First-principles data

VMoC (P31m) | HSE12 | density of states within about 0.2 eV of the Fermi level 0.377 states/eV per atom
ZrAgIn (P63/mmc) | vdW-DF3-opt2 | formation energy -0.21 eV per atom
γ-cesium lead iodide (Pnma) | r2SCAN | volume 46.6 Å³ per atom; vs measured: volume 44.39 Å³/atom (293 K, diffraction)
lutetium pyrogermanate (C2/m) | r2SCAN | formation energy -2.81 eV per atom
MgWRh₂ (P4/mmm), biaxially strained by +3% in the (100) plane | r2SCAN | density of states within about 0.2 eV of the Fermi level 0.629 states/eV per atom | mean in-plane stress, positive in tension 8.785 GPa
Sc₃CoPd₂ (P4/mmm) | SevenNet-0 (machine-learned potential) | formation energy -0.74 eV per atom
BaPdH₆ (R3̄m) | HSE06+BSE | refractive index at 589 nm with excitons 2.568
Al6P3AsSb2 (P3m1) | LC-ωPBE | calculated band gap 5.24 eV
Cu₂SiS₃ (Cmc2₁) | PBEsol (remark: without LO-TO splitting) | highest zone-center phonon 542 cm⁻¹
hexagonal InFeO₃, P = 3 GPa | MACE-MPA-0 (machine-learned potential) (remark: not the ground state) | volume 12.2 Å³ per atom; vs measured: InFeO3 (P63/mmc) at ambient pressure: volume 11.67 Å³/atom (296 K, diffraction)
Na₃AgBr₃I (Cm) | PBEsol | lowest optical phonon at the zone centre (negative if imaginary) 29.12 cm⁻¹ | mean electronic relative permittivity 2.863 | long-wavelength refractive index (mean over directions) 1.692
ZnAlAsSe (R3m), -1.5% (0001) biaxial strain, out-of-plane dimension fixed | HSE06 | calculated band gap 2.55 eV
Pd₃PtGe₄ (Pm) | HSE06 | density of states within about 0.2 eV of the Fermi level 0.242 states/eV per atom
Li₂ThBr₆ (P3̄1m) | MACE-MPA-0+D3(BJ) (machine-learned potential) (remark: without LO-TO splitting) | highest zone-center phonon 277 cm⁻¹
Sn₂As₂Te₅ (P3̄m1) | LDA | shear modulus (Hill average) 29.79 GPa | Young's modulus (Hill average) 73.34 GPa | elastic constant C11 97.54 GPa | elastic constant C12 23.93 GPa | elastic constant C13 31.90 GPa
chalcopyrite zinc silicon phosphide (I4̄2d) | r2SCAN | lattice constant a 5.377 Å | lattice constant c 10.47 Å | density 3.411 g/cm³ | mean distance to the nearest neighbour 2.283 Å | shortest distance from P to its first shell of neighbours 2.256 Å | longest distance from P to its first shell of neighbours 2.362 Å; vs measured: a = 5.4, c = 10.44 Å, density 3.39 g/cm³ (X-ray)
magnesium telluride (F4̄3m), biaxially strained by +1.6% in the (001) plane | r2SCAN (remark: without LO-TO splitting) | highest zone-center phonon 236 cm⁻¹; vs measured: unstrained MgTe (phase not stated): zone-centre TO phonon 235 cm⁻¹ (300 K, Raman spectroscopy)
Pt2SSe3 (Cm) | r2SCAN+D3(BJ) | volume 20.5 Å³ per atom
V₂Cr₃ (I4/mmm) | r2SCAN | density of states within about 0.2 eV of the Fermi level 0.647 states/eV per atom
NbVFe (Imma) | optB88-vdW | calculated band gap 0.00 eV
InGaAl₂N₄ (P4̄2m) | PBEsol | volume 11.8 Å³ per atom
CuAg (I4₁/amd) | MACE-MPA-0 (machine-learned potential) | elastic constant C44 43.12 GPa | Poisson's ratio (Hill average) 0.422
PdCu4Sn (F-43m) | HSEsol | density of states within about 0.2 eV of the Fermi level 0.404 states/eV per atom
CsTlO₂ (R3̄m) | LDA | lowest optical phonon at the zone centre (negative if imaginary) 53.80 cm⁻¹ | mean electronic relative permittivity 5.608 | long-wavelength refractive index (mean over directions) 2.368
BeCdPb₂P₄ (I4̄), using the BeCdSn₂P₄ cell parameters | HSE06 | calculated band gap 0.61 eV
CaPb2TeO6 (C2/m) | LDA (remark: doubtful: it includes the strain energy of another functional's geometry) | formation energy -1.81 eV per atom
HgAsAlSeTe₃ (P1) | rev-vdW-DF2 | lowest optical phonon at the zone centre (negative if imaginary) 38.26 cm⁻¹
BiSbIn₂O₆ (Pmn2₁), uniaxial strain ∥ [001]: +2% | r2SCAN | lattice constant a 7.996 Å | lattice constant b 6.092 Å | lattice constant c 5.629 Å | density 7.949 g/cm³ | mean distance to the nearest neighbour 2.111 Å | shortest distance from Bi to its first shell of neighbours 2.154 Å
Ta₂CrCo (Fm3̄m), using the Ta₂CrRu cell parameters | PBEsol+DMFT | largest lasting moment of a d shell in the paramagnet 0.750 μB | largest instantaneous moment of a d shell 1.795 μB | mass enhancement of the quasiparticles 1.943
Ag₂Ga₂S₃Se (R3m) | BEEF-vdW | calculated band gap 0.00 eV
BaAg₅ (P6/mmm) | r2SCAN+SOC | volume 22.7 Å³ per atom; vs measured: volume 22.42 Å³/atom (diffraction)
BeCu₂PbTe₄ (I4̄) | HLE17 | density of states within about 0.2 eV of the Fermi level 0.260 states/eV per atom